Computed values

[CHGNet 0.3.0 (machine-learned potential)] ordered Ge0.375Si0.625 in Amm2, +1.5% isotropic strain within the (001) plane: lowest ω_opt(Γ) (< 0 if imaginary) = 50.32 cm⁻¹
[LDA (VWN)] Cu6InSn in P4/mmm, with the lattice vectors of Ag6InSn (remark: doubtful): density of states within about 0.2 eV of the Fermi energy = 0.413 states/eV per atom
[PBEsol] OsGe in P2_13: unit-cell parameter a = 4.882 Å, crystal density = 15.00 g cm⁻³, average nearest-neighbor distance = 2.438 Å, shortest Os nearest-neighbour distance = 2.438 Å, maximum first-shell bond length around osmium = 2.478 Å
[PBE] GeSi3 in Fmm2, -2% biaxial strain in the (100) plane: unit-cell parameter a = 3.954 Å, lattice parameter b = 9.342 Å, lattice parameter c = 9.455 Å, crystal density = 2.984 g cm⁻³, average nearest-neighbor distance = 2.366 Å, shortest Ge nearest-neighbour distance = 2.394 Å
[LDA] NbSi2C3 in P3m1, -2.4% isotropic strain within the (11-20) plane: volume per atom = 11.0 Å3/atom
[LAK] YSc2InN4 in P2/m, +3.6% isotropic strain within the (001) plane: volume per atom = 13.6 Å3/atom
[PBE] FePtPd3Ni3 in P-4m2, [001]–[100] shear strain: +2.25%: average nearest-neighbor distance = 2.640 Å, shortest Pd nearest-neighbour distance = 2.640 Å, maximum first-shell bond length around palladium = 2.720 Å
[PBE+D3(BJ)] CdB2I8 in P-3m1: formation energy from the elements = -0.28 eV atom⁻¹
[HSEsol] CsCrP2Se7 in C2: maximum local spin moment = 3.097 μB
[MACE-MPA-0 (machine-learned potential)] Ni3HgC in Pm-3m: volume per atom = 11.5 Å3/atom
[HSE06@PBE] boron antimonide (BSb), free-standing 2D crystal: calculated direct gap E_g,dir = 0.553 eV
[r²SCAN] AgBi2 in P6/mmm: density of states within about 0.2 eV of the Fermi energy = 0.424 states/eV per atom, mean Fermi speed = 9.599 10⁵ m/s
[PBE] Zr2VRu3Si3 in Amm2, [100]–[010] shear strain: +1.8% (remark: doubtful: differences from other cells or methods may come from unequal k-meshes, smearings or other settings): maximum local spin moment = 0.970 μB
[r²SCAN] molybdenum disulfide (MoS2), free-standing 2D crystal, both in-plane lattice constants changed by -1.2%: hole effective mass (harmonic mean over directions) = 0.557 m_e, energy difference ΔE with respect to the unstrained lattice = 5.107 meV atom⁻¹, mean in-plane 2D stress (positive = tensile) = -2.223 N/m
[GFN1-xTB (tight binding)] ZrSi5C6 in P3m1: C44 = -58.75 GPa
[PBE+D3(BJ)] Mo2V2S5Se3 in P3m1, under uniaxial strain of -0.8% in the [1-100] direction: mean ε_trans = 0.159 %
[r²SCAN] Ti2V2Si3Ge in Pm: calculated band gap E_g = 0.00 eV
[GFN1-xTB (tight binding)] 3C-SiC in F-43m, +3% biaxial strain in the (001) plane: volume per atom = 11.7 Å3/atom; vs observed: unstrained SiC (F-43m): volume = 10.35 Å³/atom (diffraction)
[PBEsol] Li4SrSe2I2 in P4/mmm, under uniaxial strain of +1% in the [110] direction: calculated direct gap E_g,dir = 2.023 eV
[MACE-MPA-0 (machine-learned potential)] MgZn3SSe3 in Pm, +2% isotropic strain within the (001) plane: energy difference ΔE with respect to the unstrained lattice = 3.635 meV atom⁻¹, average in-plane stress (σ_xx + σ_yy)/2 (tensile > 0) = 1.205 GPa
[PBEsol] Ba2TiSnO6 in P4/mmm: formation energy from the elements = -2.76 eV atom⁻¹
[PBE] C14 HfFe2 in P6_3/mmc, under uniaxial strain of +2.25% in the [0001] direction: mean ε_trans = -0.566 %
[PBE] Mn6IrPt in P-6m2, +1.5% isotropic strain within the (0001) plane: volume per atom = 12.1 Å3/atom
[MACE-MPA-0+D3(BJ) (machine-learned potential)] CaMgPCl in R3m: formation energy from the elements = -1.50 eV atom⁻¹
[PBE] CdZnC4N4S4 in I-4, +1.2% uniaxial strain along [001]: hole effective mass (harmonic mean over directions) = 4.956 m_e
[PBEsol] ordered Ti0.75Zr0.25Si in Pmmm, +1.6% isotropic strain within the (010) plane: unit-cell parameter a = 3.746 Å, lattice parameter b = 4.161 Å, lattice parameter c = 7.763 Å, crystal density = 4.764 g cm⁻³, average nearest-neighbor distance = 2.674 Å, shortest Si nearest-neighbour distance = 2.645 Å
[PBEsol] IrAgNiAl9 in P4mm: crystal density = 5.609 g cm⁻³, average nearest-neighbor distance = 2.702 Å, unit-cell parameter a = 3.897 Å, lattice parameter c = 11.73 Å, average Ni-site bond length (12 nearest neighbors) = 2.713 Å
[CHGNet 0.3.0 (machine-learned potential)] Pt2Pd2GeSi3 in Pm, -1.2% uniaxial strain along [100]: volume per atom = 15.7 Å3/atom
[PBE] Lu3Cr2Ge3 in Cmcm: maximum local spin moment = 2.760 μB
[WC] AuInSn in Amm2: density of states within about 0.4 eV of the Fermi energy = 0.390 states/eV per atom
[LDA] tetragonal WO3 in P4/ncc: volume per atom = 13.1 Å3/atom; vs observed: volume = 13.74 Å³/atom (diffraction)
[PBE] ordered Ga0.5Al0.5P in Cm, -2.25% strain along the [010] axis, no transverse cell relaxation: average nearest-neighbor distance = 2.359 Å, shortest Al nearest-neighbour distance = 2.356 Å, maximum first-shell bond length around aluminum = 2.372 Å